Computed values

We ran r2SCAN+rVV10 on PtZnC4N4 (P4_2/mcm) and found that its formation energy is 0.10 eV per atom.

When AgNO3 (lunar caustic) (R3c) is calculated with RS-DDH, the theoretical lowest direct bandgap is 3.755 eV.

When AcInTe2 (P2_1/m) is calculated with PBEsol, the ε_s is 27.2.

When Ti6N (P-31m) is calculated with optB88-vdW, the theoretical VBM–CBM gap is 0.00 eV.

When LiAlTe2 (lithium aluminum ditelluride) (P-3m1) is calculated with r2SCAN+D3(BJ), the formation energy is -0.74 eV per atom.

We ran r2SCAN on stannite Ag2CdSnS4 and found that its mean atomic volume is 24.6 A^3/atom.

We ran MACE-MPA-0 (machine-learned potential) on ordered Na0.5K1.5S (P-4m2) and found that its frequency of the lowest Γ-point optical mode (negative values denote imaginary frequencies) is 62.12 cm^-1.

We ran PBEsol on ZnYGaSe2STe (P1) (remark: doubtful) and found that its ε_s is 19.4.

When ScPtAg (I4mm) is calculated with r2SCAN, the formation energy is -0.78 eV per atom.

When HfGeO4 (hafnium germanate) (P-42_1m) is calculated with r2SCAN+rVV10, the average electron effective mass is 0.48 mₑ.

We ran HSE06 on Li3N (Pm-3m) (+2% uniaxial strain along [001]) and found that its theoretical lowest direct bandgap is 2.473 eV.

We ran HSE06 on La3SnO (Pm-3m) (+0.8% biaxial strain in the (001) plane) and found that its average DOS within approximately ±0.2 eV of the Fermi level is 0.765 states/eV per atom, its elastic strain energy is 1.292 meV per atom and its mean in-plane stress (negative in compression) is 1.036 GPa.

When Ba2SbH (P4/nmm) is calculated with HSE06 (remark: doubtful: it includes the strain energy of another functional's geometry), the formation energy is -1.03 eV per atom.

When ordered Sr0.75Ba0.25S (Pm-3m) is calculated with SevenNet-l3i5+D3(BJ) (machine-learned potential), the speed of sound (longitudinal, polycrystalline) is 4.600 km s⁻¹, the polycrystalline shear wave velocity is 2.555 km s⁻¹ and the elastic Debye temperature θ_D is 277.3 K.

When Ga2Al2BP5 (R3m) is calculated with PBEsol, the mean atomic volume is 18.5 A^3/atom.

When ordered Si0.5Ge0.5 (R-3m) (+3% biaxial strain in the (11-20) plane, other dimensions held) is calculated with Tersoff (force field), the frequency of the lowest Γ-point optical mode (negative values denote imaginary frequencies) is 83.28 cm^-1.

We ran PET-OMAD-S (machine-learned potential) on In6Sb2SeS3 (Amm2) (remark: doubtful: the cell and its end members may not have kept one structure) and found that its enthalpy of mixing ΔH_mix from the I4/mmm end members In3SbSe2 and In3SbS2 is 1.185 meV per atom.

In experiments on YIn3 (Pm-3m), the volume is 24.33 Å³/atom (diffraction). We ran PBEsol on YIn3 (I4/mmm) and found that its mean atomic volume is 24.2 A^3/atom.

We ran r2SCAN+SOC on MgY2Ag (P4/mmm) and found that its mean atomic volume is 25.6 A^3/atom.

We ran r2SCAN on Nb2ZnGa5 (Cmmm) (on the lattice of Hf2ZnGa5) and found that its frequency of the lowest Γ-point optical mode (negative values denote imaginary frequencies) is 64.59 cm^-1.

When Cu2HgTiSSe3 (Cm) (+3% shear strain between [001] and [010]) is calculated with r2SCAN (remark: without LO-TO splitting), the ω_max(Γ) is 391 cm^-1.

We ran r2SCAN on ordered Al0.5Ga0.5P (P-4m2) (2 + 2 superlattice) and found that its orientation-averaged phonon thermal conductivity at 300 K is 46.07 W/mK, its basal-plane (⊥ c) lattice thermal conductivity at T = 300 K is 51.84 W/mK, its κ_ph ∥ c at 300 K is 34.53 W/mK and its directionally averaged lattice thermal conductivity at 300 K without isotope scattering is 47.45 W/mK.

Experiment gives VNi3 (I4/mmm) a volume of 11.31 Å³/atom (diffraction). When D022 VNi3 (I4/mmm) is calculated with MEAM (force field), the mean atomic volume is 12.0 A^3/atom.

When Sr2LaTaO6 (C2/m) is calculated with PBEsol, the polycrystalline shear wave velocity is 2.699 km s⁻¹ and the elastic Debye temperature θ_D is 366.5 K.

We ran r2SCAN on Hg2ZnSeTe2 (Imm2) (-2.4% uniaxial strain along [100]) and found that its longest Se–neighbour distance in the first coordination sphere is 2.700 Å and its mean strain normal to the load axis is 0.783 %.

We ran HSE06 on CaAl2Te4 (P4/nbm) (-0.5% biaxial strain in the (001) plane) and found that its theoretical VBM–CBM gap is 1.98 eV.

We ran HSEsol on Mo2GaC (P6_3/mmc) (on the lattice of Hf2GaC) and found that its average DOS within approximately ±0.2 eV of the Fermi level is 0.614 states/eV per atom.

When PF5 (P63/mmc) (at 1.5 GPa) is calculated with rVV10 (remark: without LO-TO splitting), the ω_max(Γ) is 939 cm^-1.

When Zr2Zn2AlIn3 (Fmmm) is calculated with PBEsol, the speed of sound (longitudinal, polycrystalline) is 4.972 km s⁻¹, the polycrystalline shear wave velocity is 2.921 km s⁻¹ and the elastic Debye temperature θ_D is 362.8 K.

When InGa2 (I4/mmm) is calculated with AM05, the mean atomic volume is 20.5 A^3/atom.

We ran PET-OMat-S (machine-learned potential) on Co2HfSi2 (I4/mmm) (+2% biaxial strain in the (110) plane, other dimensions held) (remark: without LO-TO splitting) and found that its ω_max(Γ) is 471 cm^-1.

When CaPb2Br5Cl (Cm) is calculated with HSE06, the theoretical VBM–CBM gap is 4.31 eV.